## rock salt strontium telluride, (110) face, 4.7 Å slab
HSEsol results
electron affinity χ: 2.2 eV
observed: SrTe (Fm-3m): electron affinity 2.4 eV (temperature dependence of conductivity and thermionic emission)

## hexagonal HgS (mercury sulfide) (P63mc), (10-10) face, 11.0 Å slab
HSE results
electron affinity χ: 4.9 eV